{"formula": "GaAlPAs", "sg": "R3m", "xc": "PBEsol", "calculated minimum direct band gap [eV]": 1.156}
{"formula": "Ca2Sc3GaTe8", "sg": "Pm", "xc": "PET-OMat-S (machine-learned potential)", "remark": "without LO-TO splitting", "highest-frequency Γ mode without LO–TO splitting [cm^-1]": 253}
{"formula": "SrPd2Au", "sg": "R-3m", "xc": "LDA", "DOS near EF (about ±0.2 eV) [states/eV per atom]": 0.415, "mean Fermi speed [10⁵ m/s]": 7.121}
{"formula": "spinel Mg2GeO4", "case": "uniaxial strain ∥ [001]: -1.5%", "xc": "GW (G0W0 from HSE06)", "calculated band gap Eg [eV]": 6.74, "measured": "Mg2GeO4 (spinel, Fd-3m): optical gap = 5.1 eV (film, spectroscopic ellipsometry)"}
{"formula": "TaPd2", "sg": "Cmcm", "xc": "r2SCAN", "volume [Å^3/atom]": 15.8, "measured": "TaPd2 (Immm): volume = 15.36 Å³/atom (diffraction)"}
{"formula": "Ag10PtAu", "sg": "Fmmm", "xc": "vdW-DF-cx", "E_f [eV atom⁻¹]": -0.01}
{"formula": "HfZrCO", "sg": "R3m", "xc": "PBEsol", "DOS near EF (about ±0.2 eV) [states/eV per atom]": 0.126, "Hill shear modulus [GPa]": 125.6, "polycrystalline Young's modulus (Hill) [GPa]": 315.5, "elastic constant C11 [GPa]": 421.8, "elastic constant C12 [GPa]": 95.87, "elastic constant C13 [GPa]": 116.5}
{"formula": "VCoGe", "sg": "F-43m", "xc": "LDA", "compression modulus [GPa]": 210}
{"formula": "Sc3Zr2TiCo6", "sg": "Cmmm", "case": "under biaxial strain of +1.2% in the (001) plane", "xc": "PET-OMat-S (machine-learned potential)", "remark": "without LO-TO splitting", "highest-frequency Γ mode without LO–TO splitting [cm^-1]": 286}
{"formula": "SrGa2B2O7", "sg": "R32", "xc": "PBEsol", "electron effective mass m* [m_0]": 0.56}
{"formula": "SrRu2GeP", "sg": "I4mm", "xc": "PBEsol", "elastic constant C33 [GPa]": 100.3, "elastic constant C44 [GPa]": 68.40, "direction-averaged Drude plasma frequency [eV]": 3.918, "in-plane Drude plasma frequency [eV]": 3.513, "c-axis unscreened plasma energy [eV]": 4.623, "direction-averaged ρλ [10⁻¹⁶ Ω m²]": 16.34}
{"formula": "InSbSeTe2", "sg": "C2/m", "case": "+3% uniaxial strain along [010]", "xc": "HSE06+D3(BJ)", "volume [Å^3/atom]": 28.5}